Simulation summary

compound; symmetry; case; functional; remark; highest zone-center phonon [cm⁻¹]; measured
CdSn3Se4; P4/mmm; +1.5% shear strain between [100] and [001]; r2SCAN meta-GGA; without LO-TO splitting; 148; -
Mo2Ti; Cmmm; -; HSE06 hybrid DFT; without LO-TO splitting; 279; -
cubic CaGeO3 perovskite; Pm-3m; -; HSE06 hybrid DFT; without LO-TO splitting; 714; -
Ta4Se3S5; Cm; -; r2SCAN+D3(BJ); without LO-TO splitting; 361; -
GaVF6; R-3; +2.25% biaxial strain in (0001), no Poisson relaxation; HSE06 hybrid DFT; without LO-TO splitting; 669; -
SnPb3S2Te2; P3m1; pressurized to 6 GPa; r2SCAN meta-GGA; without LO-TO splitting; 308; -
AgNaK2F6; Fm-3m; -; SevenNet-0 (machine-learned potential); without LO-TO splitting; 476; -
Ga5Al2P3Sb4; R3m; at 4.5 GPa; GGA-PBEsol; without LO-TO splitting; 462; -
PbSnSr2Si; Pm; at the lattice parameters of Sr2SnSiGe; r2SCAN meta-GGA; without LO-TO splitting; 329; -
TaNbTiC3; Imm2; -; SevenNet-l3i5 (machine-learned potential); without LO-TO splitting; 649; -
NiTi2; I4/mmm; (001) biaxial strain, ε = -1.2%; PET-OMAD-S (machine-learned potential); without LO-TO splitting; 316; -
zinc-blende SiGe; F-43m; +1.2% uniaxial strain along [001]; Tersoff (force field); without LO-TO splitting; 446; Si0.5Ge0.5 (diamond-type random alloy, Fd-3m): highest zone-centre phonon 490 cm⁻¹ (film, 300 K, Raman scattering)
wurtzite CdTe; P63mc; +1% uniaxial strain along [0001], other dimensions held; DFT-LDA; without LO-TO splitting; 151; unstrained CdTe (F-43m): highest zone-centre phonon 141 cm⁻¹ (Raman scattering)
ScMg4Sr; F-43m; under uniaxial strain of +2.4% in the [110] direction; GGA-PBEsol; without LO-TO splitting; 318; -
GaAgSiSe4; I-4; at the lattice parameters of AgInSiSe4; GGA-PBEsol; without LO-TO splitting; 398; -
MgBe2P2; P-3m1; -; PET-OMat-S (machine-learned potential); without LO-TO splitting; 506; -
NbSiP; P4/nmm; -; r2SCAN meta-GGA; without LO-TO splitting; 458; -
SiF4; I-43m; pressurized to 4 GPa; HSE06+D3; without LO-TO splitting; 989; -
Mo3B4; Immm; at the lattice parameters of Ta3B4; GGA-PBEsol; without LO-TO splitting; 721; -
CaTiF6; Fm-3m; +2% uniaxial strain along [110]; r2SCAN+D3(BJ)-ATM; without LO-TO splitting; 656; -
VP4; C2/c; -; HISS; without LO-TO splitting; 539; -
Ag4TiMg3; P4/mmm; -; SOGGA; without LO-TO splitting; 269; -
Fe4Al3; I4/mmm; +3% uniaxial strain along [001]; r2SCAN meta-GGA; without LO-TO splitting; 347; -
ScSr2O3Cl; P4/nmm; -; GGA-PBEsol; without LO-TO splitting; 650; -
TaHf5; P-62m; -; HSE06 hybrid DFT; without LO-TO splitting; 165; -
PS; C2/c; at 3 GPa; rVV10; without LO-TO splitting; 443; -
SOBr2; P21/m; -; SevenNet-l3i5+D3(BJ) (machine-learned potential); without LO-TO splitting; 1190; -
Ni2TiAs2; P-3m1; -; PET-OMat-S (machine-learned potential); without LO-TO splitting; 274; -
Pd2LaMgGe2; P-3m1; -; SevenNet-l3i5 (machine-learned potential); without LO-TO splitting; 223; -
As2Sb2S3Se3; R3m; -; r2SCAN+D3(BJ); without LO-TO splitting; 298; -
Ag2Rh3Sb; P-3m1; (0001) biaxial strain, ε = -2.4%; PET-OMAD-S (machine-learned potential); without LO-TO splitting; 242; -
Hg5S4Te; R3m; -; MACE-MPA-0+D3(BJ) (machine-learned potential); without LO-TO splitting; 264; -